{"formula": "BaAlSi", "sg": "P-6m2", "xc": "anisotropic Eliashberg theory in PBEsol", "superconducting temperature by anisotropic Eliashberg theory [K]": 3.7}
{"formula": "K₂Ta₂WO₉", "sg": "P31m", "case": "temperature: 800", "xc": "PET-MAD corrected by r2SCAN, by classical dynamics at 300 K", "linear thermal expansion at 300 K in dynamics under a potential corrected by DFT [10⁻⁶/K]": 6.5}
{"formula": "InBr", "sg": "Fm-3m", "xc": "r2SCAN, averaged at 300 K", "mean hole mass [mₑ]": 0.30}
{"formula": "niobium oxide dichloride", "sg": "C2", "case": "temperature: 300", "xc": "Boltzmann equation in r2SCAN+D4", "mean lattice thermal conductivity at 300 K by the Boltzmann equation in r2SCAN [W/(m K)]": 8.41}
{"formula": "BeF₆", "sg": "I4/mmm", "xc": "r²SCAN", "magnetic moment [μB/atom]": 0.00}
{"formula": "BaZn(BO₃)F", "sg": "P6̄", "xc": "r²SCAN", "magnetic moment [μB/atom]": 0.00}
{"formula": "NaAlPo2", "sg": "I4/mcm", "xc": "r2SCAN+rVV10", "static dielectric constant": 16.8}
{"formula": "KW₂O₆", "sg": "Fm3̄m", "xc": "PBEsol", "density [g/cm³]": 7.28, "states at Fermi level [per eV per atom]": 0.15}
{"formula": "NaW₂O₆", "sg": "Fm3̄m", "xc": "r²SCAN", "width of the clear window above the lowest plasmon [eV]": 1.46, "width of the hyperbolic range of photon energy [eV]": 0.00, "chroma C*": 68, "lightness L*": 35, "redness a*": 68, "yellowness b*": 4}
{"formula": "PbGe₂Se₃", "sg": "Ama2", "xc": "HSE06", "theoretical least direct gap [eV]": 1.33}
{"formula": "Ba2La2N3Br", "sg": "R-3m", "xc": "HSE06", "theoretical band gap [eV]": 1.39}
{"formula": "GaTeCl", "sg": "P213", "xc": "r2SCAN+rVV10", "formation energy [eV/atom]": -0.79}
{"formula": "Nb₂GeH₂", "sg": "I4/mmm", "xc": "linear response in PBEsol", "electron-phonon coupling λ": 0.70}
{"formula": "lead indium niobate", "sg": "R3", "xc": "HSE06", "volume [Å³/atom]": 13.9}
{"formula": "AsTe", "sg": "C2/m", "xc": "r²SCAN", "magnetic moment [μB/atom]": 0.00}
{"formula": "BaAgCuGeSe4", "sg": "I-4", "xc": "r²SCAN", "magnetic moment [μB/atom]": 0.00}
{"formula": "LiSi2P3", "sg": "Cc", "xc": "r²SCAN", "electron effective mass [m_e]": 0.35}
{"formula": "K₂Pt₂B", "sg": "Fd3̄m", "xc": "PBEsol", "volume [Å³/atom]": 21.4}
{"formula": "silver iodide", "sg": "P6₃/mmc", "xc": "r2SCAN+rVV10", "formation energy [eV/atom]": -0.24, "expt.": "AgI (phase not stated): formation enthalpy = -62.38 kJ/mol (298 K)"}
{"formula": "Cs3In4Ga4Sn", "sg": "I-4m2", "xc": "r²SCAN", "formation energy [eV/atom]": -0.17}
{"formula": "PdTe₄Se₃", "sg": "R3̄m", "xc": "r2SCAN+rVV10, from the optical spectrum", "plasma energy of the free electrons [eV]": 6.41}
{"formula": "LiBeGe", "sg": "P4/nmm", "xc": "r²SCAN", "phonon-limited resistivity at 300 K along the best direction [μΩ cm]": 19.57, "ratio of the highest to the lowest resistivity by direction": 4.67, "phonon-limited resistivity at 77 K by Ziman's formula in r2SCAN [μΩ cm]": 4.35, "rise of the phonon-limited resistivity with temperature at 300 K in r2SCAN [% per K]": 0.382, "Drude lifetime of the electrons at 300 K in r2SCAN [fs]": 5.2, "plasma energy in r2SCAN [eV]": 5.95}
{"formula": "Tl₂Ba₂O₅", "sg": "Pnma", "xc": "r²SCAN", "volume [Å³/atom]": 18.4, "expt.": "volume = 18.17 Å³/atom (diffraction)"}
{"formula": "NaGa₄", "sg": "I4/mmm", "xc": "PBEsol", "ratio of the highest to the lowest resistivity by direction": 4.12, "phonon-limited resistivity at 300 K along the best direction [μΩ cm]": 10.24, "resistivity at 300 K of a square wire 8 nm wide [μΩ cm]": 25.4, "Drude lifetime of the electrons at 300 K [fs]": 11.4, "plasma energy in PBEsol [eV]": 5.60, "phonon-limited resistivity at 77 K by Ziman's formula [μΩ cm]": 2.62}
{"formula": "ZrHCl", "sg": "R-3m", "xc": "PBE", "magnetic moment [μB/atom]": 0.00}
{"formula": "GaAlH6", "sg": "R-3", "xc": "r²SCAN", "density [g/cm³]": 2.50, "cohesive energy [eV/atom]": 2.46}
{"formula": "BaCdSb₂", "sg": "Imm2", "xc": "HSE06 with spin-orbit coupling", "spin splitting at the conduction edge in HSE06 [meV]": 283, "band gap with spin-orbit coupling in HSE06 [eV]": 0.32, "spin splitting at the valence edge in HSE06 [meV]": 36, "excess of the least direct gap over the band gap with spin-orbit coupling in HSE06 [eV]": 0.00, "valley splitting of the valence edge in HSE06 [meV]": 0.000}
{"formula": "Ga₃BO₆", "sg": "Cm", "xc": "r²SCAN", "density [g/cm³]": 4.50, "energy above competing phases [meV/atom]": 47, "cohesive energy [eV/atom]": 5.34}
{"formula": "TiAu₂Zn", "sg": "P4/mmm", "case": "without spin polarization", "xc": "r²SCAN", "volume [Å³/atom]": 16.5}
{"formula": "K₂SeBr₂Cl₄", "sg": "I4/m", "xc": "HSE06", "theoretical band gap [eV]": 2.80}
{"formula": "Zr2SnB2", "sg": "P-6m2", "xc": "PBEsol", "volume [Å³/atom]": 14.8}
{"formula": "NaLiPdSe2", "sg": "Cmc21", "xc": "r²SCAN", "volume [Å³/atom]": 21.2}